Computed values

GFN1-xTB (tight binding) predicts that AlB7N8 [Imm2] (remark: doubtful: it relaxed to a cell whose proportions differ from the given one's by over 8%) has a volume per atom of 10.8 A^3/atom.

In experiments on PbTiO3 (P4mm), the volume is 12.63 Å³/atom (diffraction). GGA-PBE predicts that cubic PbTiO₃ (optimized from Pm-3m input geometry) has a volume per atom of 12.5 A^3/atom.

In the lab, MnAs (Pnma) shows a volume of 16.73 Å³/atom (diffraction). PET-OMat-S (machine-learned potential) gives cubic MnAs [Fm3̄m, #225] a volume per atom of 17.2 A^3/atom.

PET-OMAD-S (machine-learned potential) gives tetragonal ordered Hf₀.₅Zr₀.₅O₂ [P4̄m2, #115] (+2.4% biaxial strain parallel to (001)) a volume per atom of 11.4 A^3/atom.

GGA-PBEsol gives monoclinic ordered In₀.₃₇₅Al₀.₆₂₅N [Cm, #8] a volume per atom of 12.2 A^3/atom.

In experiments on unstrained AlN (P63mc), the volume is 10.43 Å³/atom (diffraction). r²SCAN gives zinc-blende AlN (-1% biaxial strain parallel to (111)) a volume per atom of 10.3 A^3/atom.

PET-OMAD-S (machine-learned potential) predicts that cubic Ba₂ZrTiO₆ [Fm3̄m, #225] (+2% uniaxial deformation along [001]) has a volume per atom of 13.7 A^3/atom.

GGA-PBEsol predicts that tetragonal ordered HfSi₁.₅Ge₂.₅ [I4̄m2, #119] has a volume per atom of 23.8 A^3/atom.

PET-MAD-S 1.6 (machine-learned potential) predicts that cubic Cu₃NF₃ [Pm3̄m, #221] has a volume per atom of 10.3 A^3/atom.

GGA-PBEsol gives orthorhombic GeSi₂N₄ [Imma, #74] (-1.6% biaxial strain parallel to (001)) a volume per atom of 8.7 A^3/atom.

optB88-vdW predicts that VSeTe [R3m] has a volume per atom of 23.3 A^3/atom.

rVV10 gives rhombohedral SnGe₄SeTe₄ [R3m, #160] (+2.4% biaxial strain parallel to (0001)) a volume per atom of 30.0 A^3/atom.

GGA-PBE gives Sc5RuN6 [P-3m1] a volume per atom of 11.1 A^3/atom.

GGA-PBE predicts that trigonal ordered Cd₀.₅Hg₀.₅Se [P3m1, #156] (+1% biaxial strain parallel to (0001)) has a volume per atom of 30.7 A^3/atom.

AM05 predicts that orthorhombic MgCd₂SSe₂ [Imm2, #44] (-2.4% biaxial strain parallel to (001)) has a volume per atom of 26.1 A^3/atom.

GGA-PBEsol gives tetragonal RbCuTiN₂ [P4̄m2, #115] (-0.8% biaxial strain parallel to (110)) a volume per atom of 16.2 A^3/atom.

vdW-DF-cx predicts that K5Cl4I [R-3m] (at 1 GPa) has a volume per atom of 31.9 A^3/atom.

Measurements on SrPd2 (Fd-3m) find a volume of 19.97 Å³/atom (diffraction). GGA-PBEsol gives C15 SrPd₂ a volume per atom of 19.6 A^3/atom.

As measured, SnS (Fm-3m) has a volume of 24.39 Å³/atom (diffraction). revPBE predicts that rock-salt SnS has a volume per atom of 26.0 A^3/atom.

PET-OMat-S (machine-learned potential) gives HgPbSe2 [P3m1] a volume per atom of 35.5 A^3/atom.

When GaAs (F-43m) is measured, the volume is 22.59 Å³/atom (diffraction). PBE+D4 predicts that wurtzite GaAs [P6₃mc, #186] has a volume per atom of 22.7 A^3/atom.

In the lab, unstrained Ta2O5 (Pmmm) shows a volume of 12.73 Å³/atom (diffraction). r²SCAN gives B-Ta₂O₅ (+0.75% biaxial strain parallel to (010)) a volume per atom of 12.1 A^3/atom.

WC predicts that C15 ScAl₂ [Fd3̄m, #227] (+4.5% biaxial strain parallel to (001)) has a volume per atom of 19.2 A^3/atom.

GGA-PBE predicts that monoclinic ordered Ge₀.₅Si₀.₅O₂ [C2, #5] (+0.75% biaxial strain parallel to (001)) has a volume per atom of 16.3 A^3/atom.